Crystal  Space group  Case  Theory  Remark  Result  expt.
MoNb4Ta4  #139  (100)-oriented surface  DFT-r2SCAN  -  surface energy 2.63 J/m2  -
Sn2TiO4  #135  -  DFT-HSE06  -  formation energy -2.06 eV/atom  -
Ba2ZnP2O8  #12  -  DFT-HSE06  -  calculated least direct gap 5.70 eV; calculated band gap with spin-orbit coupling 5.42 eV  -
Pd7MgSe16O40  #2  -  HSE06+D3  -  volume 14.3 Å³/atom  -
PdRb2F5  #123  -  DFT-HSE06  -  calculated least direct gap 2.98 eV  -
Ga2Y4O9  #14  (20-1)-oriented surface  DFT-r2SCAN  -  adsorption energy of whole H2 in r2SCAN -0.24 eV  -
AlGa2Ti2  #83  (100)-oriented surface  r2SCAN+rVV10  -  work function 4.53 eV  -
Al3Ca2Ge  #166  (10-11)-oriented surface  DFT-r2SCAN  -  surface energy 0.99 J/m2  -
TaZr2Te6  #12  -  DFT-r2SCAN  -  shear modulus 16 GPa; Young's modulus 38 GPa  -
ordered Ge0.125Si0.875  #215  neutral silicon vacancy defect  DFT-r2SCAN  -  change of the net moment by a vacancy 0.00 μB  -
Bi3Y12AsO28  #12  (11-1)-oriented surface  DFT-r2SCAN  may be polar  surface energy 1.24 J/m2  -
Y3BiS6  P21/m  -  DFT-HSE06  -  calculated least direct gap 2.09 eV; calculated band gap with spin-orbit coupling 1.76 eV  -
Ca3Si2O7  #46  -  DFT-r2SCAN  -  density 3.00 g/cm³; energy above competing phases 1 meV/atom; cohesive energy 6.26 eV/atom  density = 2.99 g/cm³ (kilchoanite, measured specific gravity)
Ba2ZnTeO6  Fm-3m  -  DFT-HSE06  -  calculated band gap 2.71 eV  Ba2ZnTeO6 (12-layer polytype, R-3m): band gap = 3.52 eV (powder, UV-visible absorption)
beta-GaNaO2  -  (011)-oriented surface  DFT-r2SCAN  -  surface energy 1.25 J/m2  -
AgCSO3F3  #148  -  r2SCAN+rVV10  -  volume 13.8 Å³/atom  volume = 14.78 Å³/atom (100 K, diffraction)
2H-AlCuO2  -  (10-10)-oriented surface  DFT-r2SCAN  -  ionization potential 4.81 eV  -
Hf4CN  #74  -  DFT-r2SCAN  -  surface energy of the lowest termination of the easiest face 1.85 J/m²; work function of the lowest termination of the easiest face 3.67 eV  -
SrMgSi2  Pnma  -  DFT-HSE06  -  calculated band gap 0.00 eV  -
InSbTe3  #166  -  r2SCAN+rVV10  -  magnetic moment 0.00 μB/atom  -
Sc4GeTe3  Pm-3m  -  r2SCAN+rVV10  -  volume 24.0 Å³/atom  -
WZrHf14O32  #1  -  DFT-r2SCAN  -  shear modulus 103 GPa; Young's modulus 266 GPa  -
Pd2Ba3As3  #63  -  r2SCAN+rVV10  -  bulk modulus 55 GPa  -
GeMoO2  #13  -  r2SCAN+U  -  largest atomic moment 1.68 μB; magnetisation 0.00 T; size of the spin polarisation at Fermi level 0.00 %; lead of parallel spins over the best other order -146 meV per magnetic atom  -